Calculations on NbSeSH (No. 160) (-3% [11$\bar{2}$0] uniaxial strain) with HSE06+D3 yield a calculated lowest direct band-gap energy E$_{dir}$ of 2.884 eV, a hole eff. mass (directional harmonic avg.) of 0.657 m0, an E(ε) − E(0) of 10.40 meV atom⁻¹ and an axial stress under uniaxial loading (tensile positive) of -7.155 GPa. Calculations on CrMgRbCsH$_{6}$ (No. 156) (AFM, alternating (10$\bar{1}$1) planes) with r2SCAN yield a maximum local spin moment of 1.588 μB and an energy referenced to the state obtained from a ferromagnetic (FM) initial guess of -1.38 meV per Cr atom. Calculations on ZrSe (No. 189) with MS0 yield a ΔE$_{f}$ of -1.07 eV per atom. With vdW-DF2, we obtain for Ruddlesden-Popper ZrBa$_{2}$O$_{4}$ (No. 139) (under +4.5% shear between [001] and [100]) (remark: doubtful) an electron effective mass m* of 0.61 m0. As measured, Rb2O (Fm-3m) has a formation enthalpy of -339 kJ/mol (298 K). Calculations on Rb2O (R-3m) with PBEsol yield a ΔE$_{f}$ of -0.95 eV per atom. Calculations on Ti$_{2}$ZrBaO$_{7}$ (No. 5) with HSE06+BSE yield an E$_{b}$ (lowest direct exciton) of 1.102 eV, an energy of the first bright exciton of 4.616 eV and a refractive index n at 589 nm with electron-hole interaction of 2.142. With LDA, we obtain for HfNbF6 (Fm-3m) (remark: doubtful: it includes the strain energy of another functional's geometry) a ΔE$_{f}$ of -3.12 eV per atom. Calculations on Sc2FeAl4Sn2 (I4/mmm) with r2SCAN yield a ΔE$_{f}$ of -0.44 eV per atom. With r2SCAN, we obtain for SrTaNO2 (Ima2) (-1.5% biaxial strain in the (001) plane) an E(ε) − E(0) of 8.722 meV atom⁻¹ and a mean in-plane stress (negative in compression) of -6.873 GPa. With MACE-MPA-0 (machine-learned potential), we obtain for RuTiHf$_{2}$ (No. 123) a mean atomic volume of 18.4 A^3/atom. With PET-MAD-S 1.6 (machine-learned potential), we obtain for Pb$_{6}$Ir$_{7}$Y$_{4}$ (No. 229) (-0.5% [001] uniaxial strain) a mean atomic volume of 20.5 A^3/atom. With SevenNet-l3i5 (machine-learned potential), we obtain for YSc$_{2}$S (No. 166) a lowest Γ-point phonon frequency excluding acoustic modes (imaginary reported as negative) of 75.23 1/cm. Calculations on cubic CdKF$_{3}$ with GW (G₀W₀@PBE) yield a calculated lowest direct band-gap energy E$_{dir}$ of 8.005 eV. Calculations on Hf3PbC2 (P63/mmc) with PET-MAD-S 1.6 (machine-learned potential) yield a single-crystal elastic constant C44 of 96.89 GPa, a Poisson's ratio (Hill) of 0.222, a speed of sound (longitudinal, polycrystalline) of 4.643 km s⁻¹, an isotropic aggregate V$_{S}$ of 2.775 km s⁻¹ and a Debye temperature from elastic constants of 362.8 K. With rVV10, we obtain for C$_{6}$H$_{2}$B$_{2}$Cl$_{2}$O$_{4}$ (No. 2) (under 1 GPa pressure) (remark: without LO-TO splitting) a maximum zone-center phonon frequency (no LO-TO splitting) of 3181 1/cm. When C26H16S2 (P21/c) is measured, the volume is 10.67 Å³/atom (293 K, diffraction). With SevenNet-0+D3(BJ) (machine-learned potential), we obtain for C$_{26}$H$_{16}$S$_{2}$ (No. 14) a mean atomic volume of 9.9 A^3/atom. With PBE+U, we obtain for Hg$_{2}$Pt$_{4}$Gd$_{2}$As$_{3}$ (No. 141) a lattice constant a of 4.231 Å and a c-axis length of 51.80 Å. Calculations on Ta2Pd2GeSi (Pmc21) with PBEsol+SOC yield a density of states within about 0.4 eV of the Fermi energy of 0.534 states/eV per atom. With HSE06, we obtain for BiIrCa$_{2}$O$_{6}$ (No. 148) (remark: doubtful: the run may have ended in a false, metastable or unconverged electronic or spin state; without LO-TO splitting) a maximum zone-center phonon frequency (no LO-TO splitting) of 633 1/cm. With r2SCAN, we obtain for Lu$_{2}$CCl$_{2}$ (No. 166) (-2% [1$\bar{1}$00] uniaxial strain) a calculated E$_{gap}$ of 1.06 eV. With r2SCAN, we obtain for Zn2Pb2AsP2Sb (P1) a calculated E$_{gap}$ of 0.00 eV. With r2SCAN, we obtain for CsAg2P (I41/amd) a ΔE$_{f}$ of -0.19 eV per atom. With SCAN, we obtain for AlInAs$_{2}$ (No. 156) an electron effective mass m* of 0.07 m0. With PBEsol, we obtain for Lu$_{2}$OS$_{2}$ (No. 14) (under 7.5 GPa pressure) (remark: doubtful) an electron effective mass m* of 1.30 m0. In experiments on C10H14O4Pt (P-1) at ambient pressure, the volume is 9.54 Å³/atom (200 K, diffraction). Calculations on C$_{10}$H$_{14}$O$_{4}$Pt (No. 2) (under 1.5 GPa pressure) with r2SCAN+D3(BJ) yield a mean atomic volume of 8.3 A^3/atom. Calculations on trirutile V$_{2}$WO$_{6}$ (+0.75% [100] uniaxial strain) with PBEsol+DMFT yield a maximum long-time d-shell magnetic moment in the paramagnetic phase of 1.905 μB and a maximum instantaneous local moment of a d shell of 2.150 μB. Calculations on Hf6VSb2 (P-62m) (at 1.5 GPa) with PBEsol yield a mean atomic volume of 20.3 A^3/atom. Calculations on Hg$_{3}$MgSeSTe$_{2}$ (No. 8) with r2SCAN (remark: doubtful: two programs disagree under PBEsol) yield a mean atomic volume of 30.6 A^3/atom. With MACE-MPA-0 (machine-learned potential), we obtain for Al$_{5}$Co$_{4}$Hf (No. 123) a single-crystal elastic constant C44 of 130.8 GPa, a Poisson's ratio (Hill) of 0.254, a speed of sound (longitudinal, polycrystalline) of 6.597 km s⁻¹, an isotropic aggregate V$_{S}$ of 3.788 km s⁻¹ and a Debye temperature from elastic constants of 535.3 K. Calculations on CuNa$_{6}$S$_{4}$ (No. 186) with HSE06 (remark: doubtful) yield a calculated E$_{gap}$ of 1.10 eV. With PBEsol+DMFT, we obtain for FeRh2Al4 (I4/mmm) a maximum long-time d-shell magnetic moment in the paramagnetic phase of 0.229 μB, a maximum instantaneous local moment of a d shell of 1.680 μB and a quasiparticle mass enhancement of 1.193. With r2SCAN+rVV10, we obtain for Cr$_{3}$WNb$_{4}$N$_{4}$ (No. 38) (+0.5% [100] uniaxial strain) a calculated E$_{gap}$ of 0.00 eV.